{"formula": "triclinic FeSn(BO3)2", "sg": "P-1", "xc": "r²SCAN+U", "calculated smallest direct band-gap energy E_g,dir [eV]": 2.47, "calculated energy gap including spin-orbit interaction [eV]": 2.47}
{"formula": "monoclinic CdSe2O5", "sg": "C2/c", "xc": "r2SCAN meta-GGA", "calculated smallest direct band-gap energy E_g,dir [eV]": 3.74}
{"formula": "Sr3V2O3S4", "sg": "P63", "xc": "r2SCAN meta-GGA", "calculated smallest direct band-gap energy E_g,dir [eV]": 0.32}
{"formula": "tetragonal K2CuP2O7", "sg": "P-42_1m", "xc": "r2SCAN meta-GGA", "calculated smallest direct band-gap energy E_g,dir [eV]": 1.66}
{"formula": "PrCl2F", "sg": "P63/mmc", "xc": "r²SCAN+rVV10", "remark": "4f levels left out", "calculated smallest direct band-gap energy E_g,dir [eV]": 4.80}
{"formula": "orthorhombic strontium calcium magnesium arsenide (SrCaMgAs2)", "sg": "Cmc2_1", "xc": "r²SCAN+rVV10", "calculated smallest direct band-gap energy E_g,dir [eV]": 1.56}
{"formula": "triclinic IrP3O9", "sg": "P-1", "xc": "r2SCAN meta-GGA", "calculated smallest direct band-gap energy E_g,dir [eV]": 2.80, "calculated energy gap including spin-orbit interaction [eV]": 2.62}
{"formula": "CsCu2Br3", "sg": "Cmcm", "xc": "r²SCAN+rVV10", "calculated smallest direct band-gap energy E_g,dir [eV]": 1.88, "experiment": "optical gap = 3.89 eV (powder, photoluminescence excitation peak at room temperature)"}